Computed values

* intermetallic CuSn4 in Ccce, (110)-oriented surface, 8.3 Å thick: DFT (PBEsol) surface energy γ 0.53 J m-2
* B2 ZrOs, Co_Os defect, with 6.25% cobalt: DFT (PBE) DOS within ~0.4 eV of EF 0.267 states/eV per atom, spin polarization ratio near the Fermi energy 14.60 %, net magnetic moment of the simulation cell (spin only) 1.635 Bohr magnetons, maximum site-projected spin moment 1.414 Bohr magnetons
* intermetallic AgAuCuSn in P3m1, (11-20)-oriented surface, 8.4 Å thick: PBE+D3 work function 4.48 eV
* intermetallic CoTi in Pm-3m: r2SCAN meta-GGA mean atomic volume 13.3 Å3/atom
* fcc Cu, (311)-oriented surface, 10.8 Å thick: DFT-LDA DOS within ~0.2 eV of EF 0.291 states/eV per atom
* cubic RbCaF3, V_Rb (q = 0) defect, supercell size: 40 atoms, reference: pure elements: r2SCAN+D3(BJ)-ATM (remark: doubtful: the cell's symmetry or starting geometry may have kept it from a lower structure) energy of formation 7.12 eV
* CuGaSSe in P3m1: r2SCAN+rVV10 DOS within ~0.2 eV of EF 0.185 states/eV per atom, avg. Fermi velocity vF 2.349 10⁵ m/s
* 1T-PtSe2, 2D slab, number of layers: 4: rev-vdW-DF2 mean nearest-neighbour (NN) spacing 2.530 Å, vertical height h between the lowest and highest atoms 17.94 Å, average interlayer distance d 5.108 Å
* HfMoC (hafnium molybdenum carbide) in P3m1: DFT (PBE) DOS within ~0.4 eV of EF 0.604 states/eV per atom
* tetradymite-type Sb2SeTe2 in R-3m, sheet, 3 layers: HSE06 hybrid DFT computed minimum direct band gap 0.440 eV; vs experiment: bulk Sb2SeTe2 (R-3m): band gap 0.34 eV (296 K, optical transmission)
* ZrPtSe2Te2 in Pm, 2D slab, 1L nanosheet: DFT (PBE) (remark: doubtful) ionization energy 4.75 eV
* ZnP2O6 in C2/c, (001)-oriented surface, 4.7 Å thick: PW91 ionization energy 8.10 eV
* Ga4AlP2As3 in R3m, (11-20)-oriented surface, 7.8 Å thick: HSE06 hybrid DFT ionization energy 5.57 eV
* Lu3InAl4O12 (lutetium indium aluminum oxide) in R3: DFT (PBEsol) directionally averaged hole effective mass (harmonic mean) 1.952 m_e, energy relative to the composition-weighted average of LuAlO3 and InAlO3 in their R3c forms 5.867 meV/atom
* Tl2SnCl6 (thallium tin chloride) in Fm-3m, (111)-oriented surface, 11.9 Å thick: RPBE E_vac − E_CBM 4.55 eV
* NaBiS2 in R-3m: DFT-LDA ΔEf -0.82 eV atom⁻¹
* InGaS2 (indium gallium sulfide) in R3m: PBE0@PBE computed minimum direct band gap 2.259 eV
* CoNi2Si6 (cobalt nickel silicide) in Immm, Fe_Co defect, 1 out of 4: SCAN (remark: doubtful: it includes the strain energy of another functional's geometry) substitution energy 0.33 eV
* c-Si, (001)-oriented surface, 4.1 Å slab, dangling bonds saturated with H: HSE06 hybrid DFT E_vac − E_CBM 3.16 eV
* orthorhombic perovskite MgGeO3, (100)-oriented surface, 10.3 Å thick: HSE06@PBE computed band-gap energy 3.75 eV; vs experiment: bulk MgGeO3 (Pbca): optical gap 5.68 eV (polycrystal, 295 K, diffuse reflectance)
* NaAgO (sodium silver oxide) in F-43m, (110)-oriented surface, 4.0 Å thick: HSEsol computed minimum direct band gap 2.639 eV
* SiGe3O8 in C2: r2SCAN meta-GGA mean Si–neighbor distance (4 nearest neighbors) 1.621 Å, mean Ge–neighbor distance (4 nearest neighbors) 1.742 Å
* Li4AuCuSb2 (lithium gold copper antimonide) in R3m, (11-20)-oriented surface, 11.3 Å thick: HSE06+D3(BJ) E_vac − E_CBM 3.21 eV
* Zr4CN3 in R-3m: AM05 DOS within ~0.2 eV of EF 0.310 states/eV per atom